Computed values

r2SCAN+rVV10 gives KTaS3 (Cmcm) a calculated smallest direct gap of 0.94 eV. DFT (r2SCAN) predicts that MnCoGa2 (I4/mmm) has a largest atomic magnetic moment of 3.54 μB, a magnetization of 0.00 T, an abs(P(EF)) of 0.0 % and an energy of the lowest non-ferromagnetic order relative to the ferromagnetic state of -3 meV per magnetic atom. In the lab, MnCoGa2 (Fm-3m) shows a saturation moment per atom of 0.335 μB (5 K, magnetometry). DFT (PBE) predicts that LiCaBi (F-43m) has a D_calc of 5.31 g cm⁻³ and a cohesion energy of 2.68 eV/atom. r2SCAN with independent particles and HSE06's gap, where absorption reaches 1 per μm predicts that LiAlSeBr2 (C2221) (gap: HSE06, wavelength: 589, thickness: 500) (remark: by direct transitions alone, 0.12 eV above the indirect gap) has a threshold energy hν for an absorption coefficient of 1 per micron of 4.96 eV. DFT (r2SCAN) predicts that CsRb3S2 (P-4m2) has a formation energy of -1.21 eV/atom. r2SCAN+U predicts that Na2Cr3Si2O8 (I4) has a formation energy of -2.19 eV/atom. DFT (r2SCAN) predicts that BaSr3Nb2Mo2O12 (P-4) has a net spin moment of 0.00 Bohr magnetons per atom. DFT (r2SCAN) gives GdHTe (P-6m2) a formation energy of -1.33 eV/atom. hybrid DFT (HSE06) gives K4AsI (I41/amd) a calculated band gap of 0.77 eV. DFT (PBE) gives NaB2F7 (P21) an elastic shear modulus of 4.4 GPa and a Young's modulus of 11 GPa. DFT (PBE) predicts that tetragonal rutile tin(IV) oxide has a K0 of 172 GPa. Experimentally, it has a bulk modulus of 211.73 GPa (rutile, 298 K, isothermal, Hill average from single-crystal constants, ultrasonic pulse). r2SCAN+U predicts that Cs2VF6 (Cmcm) has a D_calc of 4.35 g cm⁻³ and an energy relative to competing phases of -38 meV atom⁻¹. hybrid DFT (HSE06) predicts that La2AuO2F3 (C2/m) has a net spin moment of 0.00 Bohr magnetons per atom. hybrid DFT (HSE06) gives LiY2TeBr5 (P1) a calculated smallest direct gap of 2.93 eV. DFT (r2SCAN) gives RbTlF3 (Fm-3m) an average volume per atom of 21.3 Å3/atom. DFT (r2SCAN) gives Ni5Al3 (Cmmm) a D_calc of 6.85 g cm⁻³, an energy relative to competing phases of -9 meV atom⁻¹, a cohesion energy of 4.81 eV/atom and a Fermi-level density of states of 0.47 per eV per atom. Experimentally, it has a density of 6.7 g/cm³.